First-principles data

Q: What does MACE-MPA-0 (machine-learned potential) give for Al₃BaPt [I4mm, no. 107]?
A: The bulk elastic modulus is 66 GPa.

Q: What does PBEsol give for Ge5Se4Te [I4/mmm]?
A: The E_f is -0.19 eV atom⁻¹.

Task: estimate the r2SCAN+D3(BJ)-ATM result for Li5PS [P4/mmm].
Answer: wavenumber of the lowest-lying optical phonon at the Brillouin zone centre (negative if imaginary) 171.8 cm^-1, average ε∞ 5.196, long-wavelength index of refraction (isotropic average) 2.280 and birefringence (ne − no) -0.017

Q: What does HSE06 give for InSbSe₃ [R3c, no. 161]?
A: The calculated Eg is 1.49 eV.
Experiment gives InSbSe3 (Pnma) a band gap of 0.92 eV (optical measurement).

Task: estimate the LDA result for Ni₅V [P4/mmm, no. 123].
Answer: net magnetic moment μ 0.29 Bohr magnetons per atom

Task: estimate the BLYP result for Ti4WIr3 [I4/mmm].
Answer: average DOS within approximately ±0.2 eV of the Fermi level 0.610 states/eV per atom

Q: What does PBEsol give for AuCuGa₄La₆ [I4/mmm, no. 139]?
A: The polycrystalline P-wave velocity is 3.300 km/s, the polycrystalline shear wave velocity is 1.494 km/s and the Debye temperature (elastic) is 171.1 K.

Task: estimate the HSE06 result for Al₂CuNi₄Zn [Cmmm, no. 65].
Answer: Debye temperature (elastic) 490.5 K

Task: estimate the GAM result for CrTa₂ [P4/nmm, no. 129].
Answer: average DOS within approximately ±0.2 eV of the Fermi level 1.057 states/eV per atom, GH 75.04 GPa, aggregate Young's modulus Y (VRH) 200.8 GPa, elastic tensor component C11 303.3 GPa, elastic tensor component C12 154.3 GPa and elastic tensor component C13 167.6 GPa

Q: What does OFR2 give for CuInSe₄Si [I4̄, no. 82] (with the lattice vectors of CuGaSiSe₄)?
A: The calculated lowest direct band-gap energy E_dir is 1.375 eV.

Q: What does rev-vdW-DF2 give for ZnHgTe2 [P3m1]?
A: The volume per atom is 33.2 Å3/atom.

Task: estimate the PBEsol result for AlIn₇P₈ [R3m, no. 160].
Answer: calculated Eg 0.75 eV